crystal	symmetry	case	experiment	functional	result
Mo1 N2 Nb1	#194	using the WMoN2 cell parameters	-	optB88-vdW	density of electronic states g(E) within roughly 0.2 eV on either side of the Fermi level 0.314 states/eV per atom
C1 N1 Sc1	#12	using the ThCN cell parameters	-	LDA	density of electronic states g(E) within roughly 0.2 eV on either side of the Fermi level 0.884 states/eV per atom
α-Zr	#194	-	shear modulus = 34.5 GPa (hcp), Young's modulus = 92 GPa, C11 = 143.4 GPa (hcp, single crystal, 298 K), C12 = 72.8 GPa (single crystal, ultrasonic), C13 = 64.8 GPa (α, single crystal, 73 K)	PBE	density of electronic states g(E) within roughly 0.2 eV on either side of the Fermi level 1.016 states/eV per atom; G_VRH 34.14 GPa; aggregate Young's modulus Y (VRH) 91.32 GPa; C11 143.4 GPa; C12 64.89 GPa; C13 66.05 GPa
Au1 Si3 Sr1	#107	-	-	PBE	density of electronic states g(E) within roughly 0.2 eV on either side of the Fermi level 0.255 states/eV per atom